Simulation summary

## Pd2Zn5, (100) film, about 13 Å thick
PBEsol results
theoretical VBM–CBM gap: 0.00 eV

## RbCuTe₃ (001) surface [C2/c], film thickness 3.8 Å
r2SCAN+SOC results
theoretical VBM–CBM gap: 0.92 eV

## ordered Cd₀.₈Hg₀.₂Te (010) surface [Cm], film thickness 9.2 Å
PBEsol results
theoretical VBM–CBM gap: 1.23 eV
expt.: bulk Cd0.8Hg0.2Te (alloy, F-43m): band gap 1.05 eV (300 K, optical transmission)

## lead dioxide [C2/m]
HSE06 results
theoretical VBM–CBM gap: 0.75 eV
expt.: PbO2 (β, P42/mnm): optical gap 1.7 eV

## LaPbSbO₆ [P312]
HSE06 results
theoretical VBM–CBM gap: 3.85 eV

## H2InPO5 [P-1], (100) surface, 10.4 Å film
HISS results
theoretical VBM–CBM gap: 4.47 eV

## TiNb3Al12 [Im-3m]
N12-SX results
theoretical VBM–CBM gap: 0.00 eV

## SrPt2Si [P6222]
HSE12s results
theoretical VBM–CBM gap: 0.00 eV

## MgLaZn [P-62m]
r2SCAN+SOC results
theoretical VBM–CBM gap: 0.00 eV

## ReOF2 [C2/m], sheet, 2 layers
rVV10 results
theoretical VBM–CBM gap: 0.00 eV

## ordered In₀.₂Al₀.₈As₀.₈Sb₀.₂ [Cm]
PBEsol results
theoretical VBM–CBM gap: 0.49 eV

## AgZnGaSe₃ [P1]
HSE06 results
theoretical VBM–CBM gap: 1.08 eV

## InGa4AlN6 [P3]
PBEsol results
theoretical VBM–CBM gap: 1.75 eV

## Nb8Au [I4/mmm], (101) surface, 9.5 Å film
PBEsol results
theoretical VBM–CBM gap: 0.00 eV

## ordered PbSn₂ZnSe₀.₅S₃.₅ [P1]
r²SCAN results
theoretical VBM–CBM gap: 0.89 eV

## MgPb2S2Se [P-3m1]
r²SCAN results
theoretical VBM–CBM gap: 0.63 eV